{"formula": "Nb5Pt3", "sg": "Cmmm, orthorhombic", "xc": "optB88-vdW", "density of states within about 0.2 eV of the Fermi energy [states/eV per atom]": 0.790}
{"formula": "Sr2V2O7", "sg": "C2/m, monoclinic", "xc": "DFT-r2SCAN", "theoretical smallest valence-to-conduction band gap at the same k-point [eV]": 3.882, "experiment": "Sr2V2O7 (P-1): band gap = 2.97 eV (powder, UV-visible absorption edge)"}
{"formula": "HfTiRu2", "sg": "Fm-3m", "case": "+1.2% biaxial strain in the (001) plane", "xc": "DFT-PBEsol", "min. optical phonon freq. at Γ (imag. as negative) [1/cm]": 173.4}
{"formula": "NbCo2Ti", "sg": "Fm-3m, cubic", "xc": "DFT-HSE06", "remark": "without LO-TO splitting", "highest-frequency Γ mode without LO–TO splitting [1/cm]": 259}
{"formula": "CdZn5SSe5", "sg": "Cm, monoclinic", "case": "shear strain of +2.4% between the [001] and [010] directions", "xc": "DFT-HSE06", "theoretical band gap [eV]": 2.4}
{"formula": "CaYCo2Ge2", "sg": "P-3m1, trigonal", "xc": "HSEsol", "density of states within about 0.2 eV of the Fermi energy [states/eV per atom]": 0.648, "Hill-averaged shear modulus G_H [GPa]": 41.88, "E_Hill [GPa]": 109.1, "C11 [GPa]": 177.3, "C12 [GPa]": 82.25, "C13 [GPa]": 68.79}
{"formula": "Cd3ZnO4", "sg": "P-43m", "case": "-0.5% biaxial strain in the (110) plane", "xc": "DFT-r2SCAN", "min. optical phonon freq. at Γ (imag. as negative) [1/cm]": 73.70}
{"formula": "LiYAuGa", "sg": "F-43m, cubic", "xc": "DFT-r2SCAN", "reciprocal of the direction-averaged inverse hole effective mass [m_e]": 0.258}